formula	space group	system	experimental value	method	result
MgSe	I-43m	-	-	r²SCAN	median photon energy of the optical transitions 6.923 eV
C11b NbSi2	I4/mmm	-	NbSi2 (P6222): volume = 14.60 Å³/atom (diffraction)	r2SCAN+rVV10	volume per atom 14.6 A^3/atom
C2 O6 S2 Sb2	C2/c	at p = 6 GPa	-	HSE06+D3(BJ)	calculated minimum direct band gap 2.520 eV
SnGe3Pb6	I-4m2	+1.5% biaxial strain in the (001) plane	-	PET-MAD-S 1.6 (machine-learned potential)	volume per atom 35.6 A^3/atom
CaPt2ZnGe	P4/nmm	-	-	HSE	minimum optical phonon frequency ω_min at the Γ point (imaginary modes negative) 50.48 cm-1
Li5HF4	R-3m	+3% biaxial strain in the (0001) plane	-	r²SCAN	volume per atom 8.3 A^3/atom
Sc5GeSeS4	C2/m	+3.6% biaxial strain in the (010) plane	-	r²SCAN	lattice constant a 12.33 Å; unit cell dimension b 5.202 Å; c lattice constant 7.789 Å; density 3.537 g/cc; mean distance to the closest neighbouring atom 2.614 Å; distance from selenium to the closest atom in its first coordination shell 2.699 Å
sodium lithium copper carbide (Na2LiCu3C6)	R32	-	-	r2SCAN+rVV10	calculated minimum direct band gap 1.724 eV